Calculated properties

We ran r2SCAN+SOC on a neutral Ga vacancy (next to 1 Fe, 9 Ga and 1 Mn) in MnFeGa12 [Amm2] (28-atom cell, from the pure elements) (remark: doubtful: a label or description may not fit the structure that was computed) and found that its formation energy is -0.51 eV.
We ran DFT-PBEsol on ordered PbS0.25Te0.75(1 0 0) [C2/m] (t_film = 7.3 Å) and found that its surface energy is 0.64 J/m².
When ordered Cd0.8Zn0.2S0.2Te0.8 [R3m] is calculated with DFT-r2SCAN, the volume is 31.8 Å³ per atom.
When the neutral point defect V_Ba in Ba4P2S [I41/amd] (28 atoms/cell) is calculated with DFT-PBEsol, the net spin moment of the cell is 2 μB.
When the neutral point defect Al_i in ordered In0.125Al0.875P0.5As0.5 [Pm] (32 atoms/cell) is calculated with DFT-r2SCAN, the largest shift of a host atom is 0.176 Å.
We ran DFT-HSE06 on In5BN3P3 [P3m1] and found that its bulk modulus is 102 GPa.
We ran DFT (LDA) on Ta3W2Mo3(0 1 0) [Immm] (t_film = 4.5 Å) and found that its work function is 4.52 eV.
We ran WC on the neutral point defect V_Y in a sheet of YInI6 (32 atoms/cell) and found that its ionization energy is 5.97 eV.
When a 2D slab of ordered Sb2Se0.5Te2.5 [P2/m] (1-layer slab) is calculated with HSE06+D3(BJ), the electron affinity is 4.25 eV.
When the neutral point defect V_Cd (site 2 of 2) in MgBeCd2Te4 [Cm] (48 atoms/cell) is calculated with DFT-HSE06, the theoretical widest gap near the Fermi level is 2.059 eV.
When Sr4ZnIn3 [P4/mmm] is calculated with DFT-r2SCAN, the density of states within about 0.2 eV of the Fermi level is 0.628 states/eV per atom.
We ran DFT-HSE06 on Nb substituting for Mo in TiVMo2O10 [P4] (1 in 4) and found that its net spin moment of the cell is 1 μB and its largest spin moment on one atom is 0.537 μB.
We ran DFT-r2SCAN on a neutral Co vacancy in TlCoCl3 [P63/mmc] (30-atom cell) and found that its net spin moment of the cell is 17 μB and its largest spin moment on one atom is 2.772 μB.
When the neutral point defect Si_Ni in Hf2TiNi4Si4 [Immm] (33-atom supercell, elemental reference states) is calculated with DFT-HSE06 (remark: doubtful: it includes the strain energy of another functional's geometry), the formation energy is 1.70 eV.
We ran DFT-PBEsol on RhSn [P63/mmc] and found that its density of states within about 0.2 eV of the Fermi level is 0.378 states/eV per atom and its mean Fermi velocity is 7.910 10⁵ m/s.
When ordered Hg0.2Zn0.8S0.8Se0.2(1 0 0) [Imm2] (t_film = 3.9 Å) is calculated with DFT-HSE06, the theoretical smallest direct gap is 2.989 eV.
When the neutral point defect Al_i in Al2Se5 [C2/m] (35 atoms/cell) is calculated with r2SCAN+D3(BJ), the theoretical widest gap near the Fermi level is 1.367 eV and the theoretical gap between filled and empty levels is 0.000 eV.
When the neutral point defect V_H in hexagonal LaH3O3 [P63/m] (28 atoms/cell) is calculated with DFT-r2SCAN, the mean outward shift of the defect site's first shell of neighbours is 0.098 Å and the largest shift of a host atom is 0.120 Å.
We ran HISS on monoclinic ZrO2(1 1 0) (t_film = 3.6 Å) and found that its theoretical band gap is 6.20 eV. Experimentally, bulk ZrO2 (P21/c) has a band gap of 5.5 eV.
We ran r2SCAN+rVV10 on a neutral Au-on-Nb antisite (site 3 of 6) in Nb13Au3 [Pmmm] (32-atom cell, Nb-rich) and found that its formation energy is 0.79 eV.
When the neutral point defect V_Ti in TiTa3Nb2C3 [P3m1] (36-atom supercell, elemental reference states) is calculated with DFT-PBEsol, the formation energy is 5.27 eV.
We ran r2SCAN+rVV10 on the neutral point defect C_i in Ta2NbWCo8 [P3m1] (36-atom supercell, elemental reference states) (remark: doubtful: it includes the strain energy of another functional's geometry) and found that its formation energy is 0.77 eV.
When the point defect Te_Cl (site 2 of 2) in ordered AgCl0.75Br0.25 [I-42m] (1 out of 12) is calculated with DFT-HSE06 (remark: doubtful: the k-mesh, or the interpolation on it, may be too coarse), the substitution energy is 2.04 eV.
We ran DFT-HSE06 on Ru2Co3Al5(1 0 1) [P4/mmm] (t_film = 11.3 Å) and found that its work function is 3.94 eV.
When BaZnS2 [P42/m] is calculated with MACE-MPA-0 (machine-learned potential), the bulk modulus is 24 GPa.
When the (10-10) surface of Zr2VCo3 [P63/mmc] (13.0 Å film) is calculated with DFT-r2SCAN, the work function is 3.59 eV.
We ran DFT-PBEsol on a (010)-oriented film of LaYIrGa (roughly 10 angstroms thick, using the ordered phase's crystallographic axes, outermost gallium atoms replaced by tin) and found that its density of states within about 0.2 eV of the Fermi level is 0.810 states/eV per atom.
When ScZrGe4 [Amm2] is calculated with DFT-PBEsol, the density of states within about 0.2 eV of the Fermi level is 0.289 states/eV per atom.
We ran DFT-HSE06 on the (110) surface of Fe6PtPdNi2 [P4mm] (5.6 Å film) and found that its theoretical band gap is 0.00 eV.
When Mn substituting for Cu in Cu2ZnSnS4 [I-42m] (1 in 8) is calculated with SevenNet-l3i5+D3(BJ) (machine-learned potential), the substitution energy is -0.51 eV.
We ran DFT-r2SCAN on ZrNiAl [P-62m] and found that its lattice constant a is 6.837 Å, its lattice constant c is 3.518 Å, its density is 6.188 g/cm³, its mean distance to the nearest neighbour is 2.571 Å and its shortest distance between two atoms is 2.436 Å. When it is measured, a = 6.915 Å (X-ray diffraction).
We ran MACE-MPA-0 (machine-learned potential) on LaCu3Ge2 [P63/mmc] and found that its lowest optical phonon at the zone centre (negative if imaginary) is 24.93 cm⁻¹.